Computed values

## Mg5AgAuZn5 (Pm)
DFT-PBEsol results
mean atomic volume: 17.6 Å³ per atom

## In3NAs2 (P3m1)
DFT-PBEsol results
mean atomic volume: 23.6 Å³ per atom

## CoRhAsBi (P3m1)
PET-OMat-S (machine-learned potential) results
mean atomic volume: 17.8 Å³ per atom

## LaYAl2O6 (I-42m), -3.6% axial strain along [100] at fixed cross-section
DFT-PBEsol results
average nearest-neighbor distance: 1.969 Å
minimum first-shell coordination distance d_min of Al: 1.857 Å
maximum first-shell bond length around aluminum: 1.889 Å

## NbWSe3Te (P3m1)
DFT-PBE results
remark: doubtful: it includes the strain energy of another functional's geometry
E_form: -0.54 eV/atom

## Ti2Si2N4SO (Cm)
DFT-PBE results
mean atomic volume: 13.5 Å³ per atom

## ordered In0.5Ga0.5AlO3 (R3), -2.4% (0001) biaxial strain
PBE+D3(BJ) results
mean atomic volume: 9.5 Å³ per atom

## rock-salt PbTe
DFT-PBEsol results
VRH Poisson's ratio: 0.247
longitudinal wave speed c_L in a polycrystal: 3.126 km/s
shear sound speed (polycrystalline): 1.811 km/s
Debye temperature (elastic): 185.7 K
experiment: Poisson's ratio = 0.28 (300 K, ultrasonic pulse-echo), longitudinal speed of sound = 2900 m/s, or 2.9 km/s (NaCl type), transverse speed of sound = 1610 m/s (300 K, ultrasonic pulse-echo), Debye temperature = 130 K (rock salt, 300 K)

## YIn2AlN4 (P2/m)
PET-OMAD-S (machine-learned potential) results
E_form: -0.59 eV/atom

## Pb4GeSeTe4 (R3m)
DFT-PBE results
orientationally averaged effective hole mass (harmonic average): 0.179 m_0

## ferroelectric LiTaO3
DFT-PBE results
mean atomic volume: 10.9 Å³ per atom
experiment: volume = 10.56 Å³/atom (diffraction)

## CoIrNi2CuAl5 (Pm)
DFT-PBE results
remark: doubtful: it includes the strain energy of another functional's geometry
E_form: -0.59 eV/atom